- La2Cu2Ga (P4/mbm), (101) surface, 5.2 Å film: DFT-HSE06 theoretical band gap 0.00 eV
- IrPdGe₂ (No. 31): vdW-DF3-opt2 theoretical band gap 0.00 eV
- Co2Al5 (R-3m), (11-20) surface, 4.1 Å film: DFT-PBEsol theoretical band gap 0.00 eV
- (100)-oriented Y₅SiSe₄ surface (No. 87), slab thickness = 9.0 Å: DFT-HSE06 theoretical band gap 0.00 eV
- (010)-oriented La₅IrGa₂ surface (No. 55), slab thickness = 18.1 Å: DFT-HSE06 theoretical band gap 0.00 eV
- Mo₂SSeTe₂ (No. 12), 2D form, thickness 1 layer: evGW0@r2SCAN theoretical band gap 2.27 eV
- (110)-oriented strontium hexaboride surface (No. 221), slab thickness = 11.8 Å: TPSS theoretical band gap 0.00 eV; vs measured: bulk SrB6 (cubic hexaboride, Pm-3m): band gap 1.15 eV (single crystal, ARPES)
- inverse Heusler Fe2CoSi (F-43m): DFT (LDA) theoretical band gap 0.00 eV
- ZrNb2Te6 (C2/m): DFT (LDA) theoretical band gap 0.00 eV
- Fe₃Co₂Ni (No. 99): HISS theoretical band gap 0.00 eV
- LuSc3Nb4Si4 (I4mm): DFT-PBEsol theoretical band gap 0.00 eV
- La3Cu2Sn2 (Immm): DFT-r2SCAN theoretical band gap 0.00 eV
- IrSiTe (No. 14): DFT-HSE06 theoretical band gap 1.63 eV
- Sr2Zn6Ga3, (10-10) film, about 13 Å thick (on the ordered crystal's own axes), with In for the outermost Ga: DFT-PBEsol theoretical band gap 0.00 eV
- K₂SCl₄Br₂ (No. 87): HSEsol theoretical band gap 2.54 eV
- In₄GaAs₃N₂ (No. 12): DFT-HSE06 theoretical band gap 0.00 eV